Relaxed structures from a DFT study of B on Mo's site in MoTe2 (P63/mmc)

They can include metastable forms and reference structures, such as a clean host or a free molecule. Learned potentials proposed many of the starting structures, and made any amorphous part.

A periodic cell (BMo17Te36, charge -1), relaxed in r2SCAN+rVV10 with forces of up to 0.18 eV/Å left:
54
Lattice="10.6266 0 0 5.3133 9.2029 0 0 0 14.1809" pbc="T T T"
Te 1.862 0.914 1.596
Te 3.521 4.136 1.7
Te 8.902 7.116 1.706
Te 12.42 7.213 1.693
Te 5.396 1.034 1.838
Te 7.14 4.083 1.784
Te 5.292 7.121 1.792
Te 10.62 4.125 1.856
Te 9.127 1.16 1.985
Mo 3.464 2.11 3.448
B 10.664 0.334 3.47
Mo 5.306 5.041 3.546
Mo 12.405 5.199 3.539
Mo 7.182 8.145 3.482
Mo 7.146 2.111 3.643
Mo 8.836 5.171 3.607
Mo 10.64 8.1 3.55
Mo 14.069 8.156 3.594
Te 1.45 1.191 5.044
Te 5.226 1.038 5.251
Te 3.494 4.077 5.317
Te 5.341 7.136 5.293
Te 7.081 4.124 5.415
Te 10.633 4.206 5.382
Te 8.831 7.229 5.391
Te 12.377 7.156 5.426
Te 8.776 0.957 5.477
Te 3.529 2.058 8.84
Te 7.081 2.057 8.825
Te 10.63 2.064 8.841
Te 5.305 5.126 8.844
Te 8.857 5.135 8.825
Te 12.394 5.13 8.829
Te 7.077 8.202 8.839
Te 10.62 8.2 8.842
Te 14.171 8.194 8.828
Mo 1.777 1.04 10.646
Mo 8.854 1.041 10.622
Mo 5.314 1.053 10.631
Mo 3.536 4.106 10.637
Mo 7.094 4.106 10.627
Mo 10.629 4.122 10.628
Mo 5.315 7.179 10.634
Mo 8.85 7.176 10.634
Mo 12.407 7.179 10.629
Te 3.541 2.061 12.442
Te 7.087 2.058 12.424
Te 10.617 2.066 12.423
Te 5.315 5.123 12.423
Te 8.855 5.125 12.429
Te 12.389 5.133 12.431
Te 7.078 8.189 12.438
Te 10.626 8.2 12.421
Te 14.167 8.202 12.428

A periodic cell (BMo17Te36, charge -1, net moment 2 μB), relaxed in r2SCAN+rVV10 with forces of up to 0.24 eV/Å left:
54
Lattice="10.6266 0 0 5.3133 9.2029 0 0 0 14.1809" pbc="T T T"
Te 1.854 0.926 1.634
Te 3.515 4.116 1.72
Te 8.912 7.115 1.69
Te 12.428 7.231 1.696
Te 5.39 1.012 1.778
Te 7.102 4.081 1.77
Te 5.294 7.131 1.786
Te 10.607 4.149 1.865
Te 9.133 1.227 2.023
B 10.695 0.347 3.481
Mo 3.533 2.049 3.466
Mo 5.299 5.052 3.543
Mo 12.418 5.225 3.533
Mo 7.191 8.131 3.484
Mo 10.639 8.124 3.543
Mo 7.08 2.081 3.622
Mo 8.774 5.2 3.592
Mo 14.092 8.173 3.594
Te 1.529 1.141 5.07
Te 5.244 1.012 5.312
Te 3.494 4.064 5.305
Te 10.588 4.165 5.274
Te 5.348 7.135 5.295
Te 7.058 4.112 5.398
Te 8.847 7.221 5.39
Te 12.378 7.174 5.419
Te 8.775 0.998 5.465
Te 3.529 2.058 8.843
Te 7.079 2.058 8.832
Te 10.629 2.063 8.839
Te 5.304 5.126 8.843
Te 8.854 5.133 8.833
Te 12.394 5.129 8.836
Te 7.077 8.2 8.838
Te 10.62 8.202 8.846
Te 14.173 8.194 8.829
Mo 1.774 1.038 10.644
Mo 8.858 1.041 10.625
Mo 5.312 1.052 10.637
Mo 3.538 4.107 10.64
Mo 7.089 4.109 10.631
Mo 10.628 4.117 10.632
Mo 5.316 7.178 10.636
Mo 8.85 7.178 10.637
Mo 12.406 7.18 10.632
Te 3.534 2.058 12.442
Te 7.089 2.058 12.426
Te 10.619 2.065 12.428
Te 5.312 5.126 12.43
Te 8.853 5.124 12.429
Te 12.388 5.131 12.435
Te 7.077 8.191 12.44
Te 10.626 8.198 12.425
Te 14.17 8.201 12.429

A periodic cell (BMo17Te36, charge +1), relaxed in r2SCAN+rVV10:
54
Lattice="10.6266 0 0 5.3133 9.2029 0 0 0 14.1809" pbc="T T T"
Te 8.688 0.918 1.538
Te 7.04 4.13 1.736
Te 5.326 7.094 1.734
Te 8.863 7.167 1.704
Te 5.237 1.006 1.764
Te 12.341 7.1 1.768
Te 1.694 0.952 1.948
Te 3.467 4.047 1.939
Te 10.527 4.065 1.946
B 10.386 1.908 2.618
Mo 7.031 2.122 3.487
Mo 14.212 8.091 3.487
Mo 5.358 5.135 3.618
Mo 8.675 5.272 3.624
Mo 7.127 7.944 3.622
Mo 10.601 8.171 3.595
Mo 3.598 1.951 3.696
Mo 12.344 5.199 3.697
Te 9.451 1.363 4.668
Te 1.889 0.864 5.433
Te 5.453 1.016 5.393
Te 7.096 4.046 5.415
Te 3.523 4.079 5.407
Te 10.546 4.273 5.433
Te 5.282 7.181 5.415
Te 12.457 7.278 5.389
Te 8.888 7.183 5.524
Te 3.544 2.04 8.809
Te 7.102 2.043 8.825
Te 10.623 2.042 8.816
Te 5.313 5.112 8.817
Te 8.859 5.111 8.825
Te 12.396 5.115 8.806
Te 7.085 8.183 8.828
Te 10.638 8.189 8.826
Te 14.176 8.194 8.824
Mo 1.776 1.032 10.609
Mo 5.32 1.035 10.607
Mo 8.871 1.03 10.629
Mo 3.544 4.092 10.6
Mo 7.088 4.099 10.608
Mo 10.636 4.093 10.608
Mo 5.321 7.158 10.609
Mo 8.865 7.162 10.608
Mo 12.41 7.157 10.606
Te 3.543 2.049 12.404
Te 7.081 2.055 12.403
Te 10.638 2.051 12.418
Te 5.307 5.108 12.402
Te 8.861 5.113 12.403
Te 12.403 5.109 12.404
Te 7.09 8.181 12.402
Te 10.634 8.182 12.398
Te 14.176 8.168 12.403

A periodic cell (BMo17Te36, charge +1, net moment 2 μB), relaxed in r2SCAN+rVV10:
54
Lattice="10.6266 0 0 5.3133 9.2029 0 0 0 14.1809" pbc="T T T"
Te 5.207 1.012 1.683
Te 3.596 4.105 1.718
Te 7.072 4.089 1.702
Te 10.616 4.172 1.681
Te 12.342 7.135 1.663
Te 5.332 7.167 1.747
Te 8.833 7.237 1.721
Te 1.548 1.128 1.976
Te 8.853 1.029 2.103
Mo 6.836 2.089 3.543
B 11.92 2.802 3.537
Mo 5.354 5.134 3.542
Mo 12.438 5.124 3.504
Mo 8.83 5.157 3.465
Mo 14.086 7.938 3.549
Mo 10.635 8.194 3.54
Mo 3.57 2.079 3.578
Mo 7.104 8.13 3.615
Te 8.855 1.004 5.005
Te 10.61 3.858 5.108
Te 7.107 4.103 5.334
Te 1.82 0.972 5.392
Te 5.254 0.994 5.426
Te 3.577 4.137 5.365
Te 5.308 7.141 5.386
Te 8.909 7.103 5.36
Te 12.326 7.078 5.397
Te 3.514 2.036 8.837
Te 7.065 2.028 8.834
Te 10.591 2.028 8.835
Te 5.293 5.097 8.843
Te 8.834 5.093 8.842
Te 12.37 5.091 8.837
Te 7.059 8.167 8.834
Te 10.603 8.168 8.848
Te 14.142 8.172 8.829
Mo 1.744 1.016 10.626
Mo 5.293 1.021 10.633
Mo 8.831 1.009 10.632
Mo 3.52 4.079 10.632
Mo 7.069 4.073 10.635
Mo 10.606 4.073 10.637
Mo 8.832 7.146 10.632
Mo 12.384 7.144 10.63
Mo 5.29 7.154 10.629
Te 3.509 2.031 12.426
Te 7.065 2.025 12.434
Te 10.594 2.023 12.429
Te 5.29 5.1 12.421
Te 8.831 5.096 12.43
Te 12.377 5.093 12.426
Te 7.056 8.171 12.421
Te 10.604 8.166 12.416
Te 14.145 8.17 12.429

A periodic cell (BMo17Te36, net moment 1 μB), relaxed in r2SCAN+rVV10:
54
Lattice="10.6266 0 0 5.3133 9.2029 0 0 0 14.1809" pbc="T T T"
Te 8.708 0.931 1.534
Te 5.323 7.082 1.748
Te 8.864 7.167 1.745
Te 5.254 1.008 1.765
Te 7.029 4.133 1.752
Te 12.352 7.113 1.768
Te 1.698 0.957 1.929
Te 3.434 4.029 1.921
Te 10.534 4.064 1.924
B 10.404 1.92 2.614
Mo 7.047 2.115 3.491
Mo 14.216 8.109 3.49
Mo 5.296 5.099 3.61
Mo 8.717 5.218 3.611
Mo 7.1 8.004 3.611
Mo 10.628 8.185 3.599
Mo 3.594 1.943 3.688
Mo 12.332 5.201 3.688
Te 9.475 1.375 4.648
Te 1.883 0.878 5.431
Te 5.46 1.023 5.393
Te 3.498 4.066 5.41
Te 7.074 4.062 5.394
Te 10.558 4.261 5.434
Te 5.283 7.156 5.397
Te 12.469 7.282 5.387
Te 8.884 7.177 5.478
Te 3.545 2.039 8.815
Te 7.103 2.043 8.829
Te 10.622 2.042 8.821
Te 5.312 5.112 8.822
Te 8.857 5.112 8.826
Te 12.394 5.116 8.812
Te 7.085 8.181 8.827
Te 10.637 8.187 8.826
Te 14.178 8.196 8.828
Mo 1.777 1.029 10.613
Mo 5.322 1.032 10.613
Mo 8.869 1.03 10.637
Mo 3.542 4.091 10.606
Mo 7.088 4.098 10.615
Mo 10.634 4.094 10.613
Mo 5.321 7.158 10.615
Mo 8.865 7.164 10.613
Mo 12.41 7.159 10.612
Te 3.543 2.047 12.409
Te 7.08 2.056 12.411
Te 10.639 2.05 12.423
Te 5.305 5.107 12.407
Te 8.86 5.116 12.409
Te 12.401 5.11 12.409
Te 7.091 8.181 12.409
Te 10.635 8.181 12.405
Te 14.176 8.167 12.41

A periodic cell (BMo17Te36, net moment 3 μB), relaxed in r2SCAN+rVV10 with forces of up to 0.27 eV/Å left:
54
Lattice="10.6266 0 0 5.3133 9.2029 0 0 0 14.1809" pbc="T T T"
Te 1.849 0.913 1.667
Te 5.374 1.017 1.729
Te 5.303 7.064 1.683
Te 8.898 7.123 1.728
Te 12.442 7.25 1.745
Te 3.502 4.098 1.755
Te 7.101 4.081 1.803
Te 10.615 4.165 1.813
Te 9.09 1.242 2.022
B 10.805 0.524 3.314
Mo 3.585 2.019 3.498
Mo 12.382 5.207 3.542
Mo 7.062 8.075 3.489
Mo 7.023 2.039 3.635
Mo 5.296 5.086 3.557
Mo 8.81 5.173 3.607
Mo 14.256 8.147 3.568
Mo 10.629 8.207 3.553
Te 1.508 1.149 5.05
Te 3.486 4.064 5.31
Te 10.59 4.175 5.334
Te 5.236 1.013 5.391
Te 8.772 0.997 5.446
Te 7.067 4.105 5.392
Te 5.345 7.105 5.382
Te 8.829 7.23 5.366
Te 12.418 7.216 5.376
Te 3.527 2.055 8.846
Te 7.078 2.054 8.833
Te 10.626 2.061 8.839
Te 5.302 5.121 8.845
Te 8.851 5.13 8.833
Te 12.392 5.127 8.835
Te 7.074 8.195 8.842
Te 10.619 8.196 8.846
Te 14.173 8.192 8.838
Mo 1.768 1.036 10.643
Mo 5.311 1.047 10.636
Mo 8.857 1.042 10.627
Mo 3.534 4.105 10.639
Mo 7.087 4.104 10.629
Mo 10.627 4.114 10.63
Mo 5.315 7.173 10.638
Mo 8.851 7.175 10.635
Mo 12.404 7.175 10.633
Te 3.532 2.056 12.436
Te 7.086 2.057 12.425
Te 10.617 2.063 12.426
Te 5.309 5.118 12.427
Te 8.849 5.122 12.427
Te 12.386 5.129 12.434
Te 7.077 8.187 12.436
Te 10.624 8.193 12.424
Te 14.166 8.198 12.428

A periodic cell (BMo17Te36, charge -3), relaxed in r2SCAN+rVV10 with forces of up to 0.27 eV/Å left:
54
Lattice="10.6266 0 0 5.3133 9.2029 0 0 0 14.1809" pbc="T T T"
Te 1.847 0.968 1.662
Te 5.409 1.003 1.719
Te 8.908 7.135 1.724
Te 12.425 7.236 1.703
Te 3.481 4.084 1.775
Te 7.1 4.082 1.783
Te 10.617 4.161 1.771
Te 5.288 7.127 1.77
Te 9.105 1.219 2.045
B 10.689 0.393 3.492
Mo 3.613 1.961 3.482
Mo 5.3 5.074 3.542
Mo 12.358 5.251 3.53
Mo 7.16 8.146 3.488
Mo 10.656 8.178 3.547
Mo 7.033 2.05 3.617
Mo 8.8 5.179 3.578
Mo 14.098 8.157 3.601
Te 1.557 1.168 5.07
Te 3.471 4.055 5.264
Te 10.599 4.16 5.334
Te 5.345 7.132 5.316
Te 5.277 1.002 5.383
Te 7.069 4.112 5.369
Te 8.85 7.213 5.354
Te 12.374 7.171 5.415
Te 8.787 0.996 5.462
Te 3.531 2.055 8.832
Te 7.081 2.057 8.825
Te 10.632 2.069 8.842
Te 5.302 5.128 8.838
Te 8.859 5.132 8.817
Te 12.39 5.126 8.823
Te 7.077 8.198 8.835
Te 10.619 8.197 8.844
Te 14.174 8.199 8.816
Mo 1.782 1.037 10.643
Mo 8.855 1.037 10.62
Mo 5.309 1.053 10.636
Mo 3.535 4.1 10.635
Mo 7.092 4.111 10.629
Mo 10.624 4.128 10.636
Mo 5.312 7.178 10.636
Mo 8.846 7.167 10.637
Mo 12.413 7.176 10.627
Te 7.091 2.058 12.427
Te 10.62 2.065 12.426
Te 5.309 5.123 12.432
Te 8.848 5.123 12.445
Te 12.392 5.131 12.439
Te 7.075 8.19 12.443
Te 10.628 8.192 12.421
Te 14.169 8.203 12.432
Te 3.537 2.057 12.45

A periodic cell (BMo17Te36, charge -2, net moment 1 μB), relaxed in r2SCAN+rVV10 with forces of up to 0.24 eV/Å left:
54
Lattice="10.6266 0 0 5.3133 9.2029 0 0 0 14.1809" pbc="T T T"
Te 1.851 0.943 1.643
Te 3.495 4.108 1.749
Te 8.902 7.125 1.723
Te 12.421 7.228 1.704
Te 5.404 1.021 1.767
Te 7.117 4.085 1.786
Te 10.615 4.139 1.813
Te 5.292 7.115 1.765
Te 9.11 1.192 2.02
B 10.692 0.398 3.466
Mo 3.555 2.024 3.473
Mo 5.304 5.07 3.546
Mo 12.365 5.229 3.535
Mo 7.155 8.136 3.487
Mo 10.649 8.154 3.548
Mo 7.08 2.082 3.628
Mo 8.82 5.167 3.592
Mo 14.105 8.151 3.593
Te 1.509 1.174 5.062
Te 5.258 1.018 5.332
Te 3.477 4.07 5.284
Te 5.343 7.129 5.319
Te 7.074 4.12 5.391
Te 10.614 4.179 5.366
Te 8.843 7.217 5.364
Te 12.377 7.171 5.412
Te 8.786 0.974 5.463
Te 3.529 2.057 8.835
Te 7.081 2.057 8.823
Te 10.63 2.066 8.84
Te 5.303 5.126 8.842
Te 8.857 5.134 8.821
Te 12.391 5.128 8.823
Te 7.078 8.199 8.836
Te 10.62 8.198 8.843
Te 14.172 8.195 8.822
Mo 1.779 1.038 10.643
Mo 8.853 1.038 10.621
Mo 5.312 1.053 10.632
Mo 3.533 4.103 10.635
Mo 7.093 4.106 10.628
Mo 10.626 4.125 10.631
Mo 5.314 7.179 10.634
Mo 8.848 7.171 10.636
Mo 12.41 7.175 10.628
Te 3.539 2.058 12.444
Te 7.088 2.057 12.425
Te 10.618 2.065 12.423
Te 5.311 5.121 12.425
Te 8.853 5.123 12.436
Te 12.389 5.131 12.435
Te 7.077 8.19 12.44
Te 10.628 8.197 12.42
Te 14.168 8.201 12.431

A periodic cell (BMo17Te36, charge +1), relaxed in r2SCAN+rVV10 with forces of up to 0.14 eV/Å left:
54
Lattice="10.6266 0 0 5.3133 9.2029 0 0 0 14.1809" pbc="T T T"
Te 1.87 0.922 1.662
Te 5.231 0.991 1.698
Te 3.559 4.141 1.691
Te 7.093 4.118 1.722
Te 8.939 7.05 1.669
Te 12.321 7.037 1.666
Te 5.326 7.159 1.681
Te 8.799 0.969 1.931
Te 10.609 3.775 2.072
Mo 7.186 8.105 3.417
Mo 6.879 2.127 3.53
Mo 3.508 2.16 3.513
Mo 5.33 5.133 3.522
Mo 14.065 7.99 3.478
Mo 10.616 8.105 3.526
Mo 12.496 5.13 3.592
Mo 8.771 5.161 3.61
B 11.785 2.93 3.84
Te 8.874 1.077 4.944
Te 1.584 1.067 5.113
Te 5.187 1.002 5.324
Te 5.337 7.215 5.263
Te 3.619 4.14 5.402
Te 7.048 4.102 5.391
Te 10.629 4.197 5.416
Te 8.837 7.212 5.381
Te 12.374 7.162 5.399
Te 3.513 2.027 8.846
Te 7.06 2.022 8.841
Te 10.599 2.015 8.845
Te 5.29 5.106 8.849
Te 8.832 5.093 8.841
Te 12.382 5.095 8.839
Te 14.147 8.168 8.845
Te 7.057 8.168 8.853
Te 10.607 8.168 8.852
Mo 1.75 1.013 10.648
Mo 5.295 1.017 10.642
Mo 8.832 1.01 10.641
Mo 3.523 4.079 10.636
Mo 7.069 4.074 10.634
Mo 10.614 4.069 10.627
Mo 8.838 7.142 10.636
Mo 12.387 7.142 10.639
Mo 5.293 7.155 10.646
Te 3.518 2.035 12.436
Te 7.063 2.029 12.437
Te 10.595 2.027 12.435
Te 5.292 5.096 12.427
Te 8.839 5.082 12.421
Te 12.372 5.087 12.428
Te 7.067 8.158 12.437
Te 10.608 8.16 12.425
Te 14.139 8.17 12.44

A periodic cell (BMo17Te36, charge +1), relaxed in r2SCAN+rVV10 with forces of up to 0.13 eV/Å left:
54
Lattice="10.6266 0 0 5.3133 9.2029 0 0 0 14.1809" pbc="T T T"
Te 5.188 1.01 1.698
Te 3.592 4.108 1.697
Te 7.083 4.107 1.696
Te 12.335 7.114 1.69
Te 5.339 7.158 1.725
Te 8.844 7.212 1.666
Te 10.596 4.125 1.764
Te 8.846 1.025 2.04
Te 1.598 1.073 1.953
Mo 6.867 2.098 3.517
Mo 5.346 5.126 3.537
Mo 12.469 5.092 3.512
Mo 8.783 5.225 3.501
Mo 14.121 7.955 3.539
Mo 10.579 8.166 3.539
Mo 3.557 2.119 3.57
B 11.874 2.781 3.557
Mo 7.131 8.056 3.587
Te 8.898 1.02 4.977
Te 10.603 3.972 5.17
Te 1.787 0.976 5.335
Te 7.105 4.097 5.338
Te 5.246 1.002 5.39
Te 3.586 4.13 5.383
Te 5.318 7.136 5.385
Te 8.893 7.137 5.42
Te 12.333 7.079 5.367
Te 3.517 2.037 8.837
Te 7.062 2.03 8.841
Te 10.593 2.028 8.839
Te 5.291 5.096 8.845
Te 8.832 5.093 8.848
Te 12.372 5.093 8.838
Te 7.056 8.167 8.838
Te 14.141 8.17 8.836
Te 10.605 8.172 8.85
Mo 1.748 1.018 10.63
Mo 5.293 1.024 10.637
Mo 8.834 1.011 10.636
Mo 3.521 4.08 10.635
Mo 7.068 4.076 10.64
Mo 10.611 4.075 10.638
Mo 8.835 7.148 10.634
Mo 12.385 7.143 10.635
Mo 5.291 7.151 10.631
Te 3.511 2.032 12.43
Te 7.064 2.025 12.437
Te 10.596 2.025 12.43
Te 5.288 5.099 12.426
Te 8.834 5.095 12.43
Te 12.376 5.093 12.432
Te 7.056 8.169 12.421
Te 10.606 8.166 12.42
Te 14.145 8.168 12.43

A periodic cell (BMo17Te36, net moment 1 μB), relaxed in r2SCAN+rVV10 with forces of up to 0.20 eV/Å left:
54
Lattice="10.6266 0 0 5.3133 9.2029 0 0 0 14.1809" pbc="T T T"
Te 1.848 0.897 1.623
Te 3.513 4.129 1.697
Te 8.91 7.111 1.68
Te 12.424 7.227 1.688
Te 5.392 1.026 1.816
Te 7.114 4.084 1.764
Te 5.3 7.121 1.778
Te 10.593 4.116 1.935
Te 9.14 1.198 1.984
Mo 3.479 2.092 3.449
B 10.704 0.33 3.46
Mo 5.297 5.044 3.54
Mo 12.413 5.215 3.542
Mo 7.197 8.116 3.483
Mo 10.636 8.103 3.542
Mo 7.123 2.109 3.632
Mo 8.786 5.192 3.602
Mo 14.096 8.173 3.579
Te 1.519 1.116 5.074
Te 5.221 1.027 5.264
Te 3.494 4.071 5.316
Te 10.605 4.22 5.334
Te 5.344 7.132 5.29
Te 8.79 1.004 5.439
Te 7.054 4.12 5.416
Te 8.846 7.222 5.404
Te 12.384 7.188 5.425
Te 3.529 2.059 8.845
Te 7.08 2.056 8.832
Te 10.629 2.063 8.838
Te 5.304 5.125 8.844
Te 8.853 5.134 8.834
Te 12.395 5.131 8.838
Te 7.077 8.2 8.84
Te 10.62 8.204 8.847
Te 14.173 8.194 8.835
Mo 1.772 1.039 10.643
Mo 8.86 1.044 10.627
Mo 5.311 1.052 10.636
Mo 3.537 4.107 10.642
Mo 7.089 4.107 10.629
Mo 10.628 4.115 10.627
Mo 5.316 7.177 10.635
Mo 8.852 7.179 10.636
Mo 12.404 7.181 10.634
Te 3.533 2.058 12.441
Te 7.087 2.059 12.425
Te 10.62 2.067 12.426
Te 5.314 5.125 12.426
Te 8.855 5.124 12.425
Te 12.384 5.131 12.432
Te 7.077 8.191 12.436
Te 10.624 8.201 12.426
Te 14.17 8.2 12.427

A periodic cell (BMo17Te36, net moment 1 μB), relaxed in r2SCAN+rVV10 with forces of up to 0.17 eV/Å left:
54
Lattice="10.6266 0 0 5.3133 9.2029 0 0 0 14.1809" pbc="T T T"
Te 1.889 0.893 1.625
Te 5.457 1.013 1.694
Te 3.486 4.055 1.691
Te 7.087 4.087 1.75
Te 10.558 4.225 1.705
Te 5.272 7.104 1.688
Te 8.835 7.162 1.704
Te 12.452 7.252 1.708
Te 9.284 1.3 2.084
Mo 3.588 1.939 3.41
Mo 12.328 5.18 3.445
Mo 5.263 5.066 3.51
Mo 6.974 8.114 3.523
Mo 10.646 8.193 3.505
Mo 7.08 2.079 3.581
Mo 8.768 5.193 3.573
Mo 14.224 8.1 3.59
B 10.484 0.554 3.855
Te 1.627 1.113 5.133
Te 3.427 4.013 5.207
Te 5.28 1.001 5.328
Te 10.541 4.145 5.258
Te 12.363 7.124 5.334
Te 8.804 7.246 5.325
Te 8.804 0.952 5.447
Te 7.042 4.104 5.363
Te 5.295 7.021 5.398
Te 3.543 2.056 8.834
Te 7.092 2.058 8.828
Te 10.642 2.068 8.833
Te 5.307 5.116 8.84
Te 8.862 5.131 8.822
Te 12.402 5.125 8.83
Te 7.084 8.199 8.831
Te 10.633 8.195 8.836
Te 14.177 8.187 8.828
Mo 1.783 1.038 10.634
Mo 5.325 1.045 10.627
Mo 8.871 1.04 10.615
Mo 3.54 4.1 10.636
Mo 7.097 4.106 10.621
Mo 10.634 4.118 10.628
Mo 5.32 7.171 10.627
Mo 8.859 7.175 10.623
Mo 12.413 7.173 10.629
Te 3.55 2.05 12.432
Te 7.105 2.058 12.416
Te 10.63 2.064 12.42
Te 5.318 5.118 12.419
Te 8.856 5.128 12.418
Te 12.397 5.13 12.432
Te 7.085 8.189 12.42
Te 10.633 8.194 12.415
Te 14.179 8.202 12.42

A periodic cell (BMo17Te36, charge -1, net moment 2 μB), relaxed in r2SCAN+rVV10 with forces of up to 0.21 eV/Å left:
54
Lattice="10.6266 0 0 5.3133 9.2029 0 0 0 14.1809" pbc="T T T"
Te 5.382 1.025 1.733
Te 10.572 4.22 1.686
Te 8.834 7.25 1.727
Te 3.52 4.051 1.776
Te 7.023 4.106 1.769
Te 5.296 7.174 1.789
Te 12.417 7.241 1.772
Te 1.781 0.997 1.885
Te 9.138 1.137 2.055
B 9.332 3.001 3.377
Mo 8.818 5.231 3.495
Mo 12.381 5.162 3.504
Mo 3.627 1.979 3.572
Mo 7.05 2.033 3.607
Mo 5.263 5.129 3.564
Mo 7.085 8.087 3.61
Mo 14.175 8.135 3.646
Mo 10.607 8.22 3.57
Te 10.591 3.847 5.082
Te 1.785 0.963 5.32
Te 3.485 4.07 5.317
Te 7.074 4.142 5.334
Te 5.336 1.007 5.438
Te 5.31 7.122 5.422
Te 8.885 7.139 5.394
Te 12.348 7.12 5.375
Te 8.772 0.946 5.501
Te 3.554 2.037 8.864
Te 7.099 2.046 8.863
Te 10.645 2.045 8.866
Te 5.323 5.102 8.874
Te 8.871 5.103 8.871
Te 12.405 5.1 8.873
Te 7.098 8.172 8.863
Te 10.641 8.175 8.875
Te 14.183 8.171 8.86
Mo 1.793 1.017 10.661
Mo 5.334 1.028 10.665
Mo 8.875 1.021 10.652
Mo 3.556 4.081 10.668
Mo 7.103 4.088 10.669
Mo 10.642 4.091 10.675
Mo 5.332 7.156 10.666
Mo 8.87 7.155 10.667
Mo 12.422 7.153 10.666
Te 3.553 2.03 12.467
Te 7.108 2.036 12.46
Te 10.64 2.032 12.457
Te 5.324 5.104 12.463
Te 8.863 5.108 12.469
Te 12.411 5.105 12.466
Te 7.095 8.178 12.463
Te 10.645 8.175 12.456
Te 14.185 8.181 12.457

A periodic cell (BMo17Te36, charge -1, net moment 2 μB), relaxed in r2SCAN+rVV10:
54
Lattice="10.6266 0 0 5.3133 9.2029 0 0 0 14.1809" pbc="T T T"
Te 1.848 0.966 1.645
Te 10.555 4.302 1.641
Te 8.86 7.242 1.632
Te 5.404 1.064 1.693
Te 3.474 4.12 1.714
Te 7.043 4.103 1.724
Te 5.239 7.215 1.72
Te 12.416 7.327 1.698
Te 9.346 1.379 2.388
Mo 3.584 1.994 3.434
Mo 12.314 5.275 3.43
Mo 5.279 5.162 3.497
Mo 8.719 5.278 3.467
Mo 7.081 8.081 3.471
Mo 10.595 8.238 3.507
Mo 6.968 2.131 3.63
Mo 14.134 8.143 3.63
B 10.324 1.947 4.414
Te 1.636 1.029 5.132
Te 10.507 4.084 5.137
Te 3.423 4.093 5.186
Te 7.026 4.183 5.332
Te 5.3 7.157 5.338
Te 8.823 7.217 5.342
Te 5.204 1.043 5.37
Te 12.301 7.157 5.362
Te 8.665 0.978 5.555
Te 3.535 2.046 8.846
Te 7.073 2.057 8.849
Te 10.635 2.054 8.842
Te 5.305 5.11 8.847
Te 8.858 5.117 8.846
Te 12.393 5.109 8.843
Te 7.084 8.185 8.846
Te 14.17 8.172 8.843
Te 10.624 8.185 8.854
Mo 1.776 1.028 10.649
Mo 5.313 1.036 10.646
Mo 8.861 1.029 10.622
Mo 3.54 4.091 10.644
Mo 7.087 4.1 10.642
Mo 10.629 4.099 10.649
Mo 5.317 7.16 10.641
Mo 8.854 7.163 10.644
Mo 12.405 7.159 10.641
Te 3.542 2.046 12.448
Te 7.099 2.044 12.433
Te 10.618 2.043 12.44
Te 5.311 5.112 12.441
Te 8.851 5.115 12.44
Te 12.398 5.116 12.445
Te 7.079 8.181 12.44
Te 10.632 8.184 12.431
Te 14.172 8.194 12.43

A periodic cell (BMo17Te36, charge -1), relaxed in r2SCAN+rVV10 with forces of up to 0.15 eV/Å left:
54
Lattice="10.6266 0 0 5.3133 9.2029 0 0 0 14.1809" pbc="T T T"
Te 8.844 7.225 1.643
Te 1.838 0.934 1.674
Te 5.446 1.083 1.677
Te 3.422 4.095 1.696
Te 7.011 4.126 1.702
Te 10.521 4.308 1.664
Te 5.244 7.176 1.698
Te 12.448 7.355 1.682
Te 9.449 1.439 2.448
Mo 3.58 1.948 3.404
Mo 12.263 5.294 3.402
Mo 5.216 5.127 3.48
Mo 8.691 5.226 3.485
Mo 7.032 8.08 3.487
Mo 10.624 8.257 3.478
Mo 7.018 2.165 3.593
Mo 14.185 8.17 3.591
B 10.386 1.976 4.466
Te 3.355 4.057 5.147
Te 1.675 1.001 5.163
Te 10.499 4.121 5.167
Te 5.246 1.052 5.335
Te 6.973 4.196 5.329
Te 5.283 7.114 5.334
Te 8.834 7.219 5.3
Te 12.328 7.191 5.326
Te 8.687 0.989 5.549
Te 7.073 2.056 8.85
Te 10.635 2.053 8.843
Te 14.172 8.171 8.845
Te 3.539 2.046 8.856
Te 5.297 5.105 8.856
Te 8.853 5.118 8.852
Te 12.395 5.112 8.856
Te 7.084 8.178 8.852
Te 10.624 8.186 8.859
Mo 8.863 1.032 10.623
Mo 7.083 4.101 10.649
Mo 5.317 7.157 10.648
Mo 12.403 7.165 10.649
Mo 1.775 1.026 10.65
Mo 5.316 1.035 10.654
Mo 3.536 4.089 10.661
Mo 10.627 4.098 10.651
Mo 8.858 7.165 10.655
Te 7.099 2.047 12.435
Te 10.617 2.042 12.439
Te 8.851 5.112 12.446
Te 7.077 8.182 12.447
Te 10.633 8.186 12.444
Te 14.173 8.193 12.43
Te 3.537 2.036 12.458
Te 5.304 5.11 12.45
Te 12.386 5.119 12.453
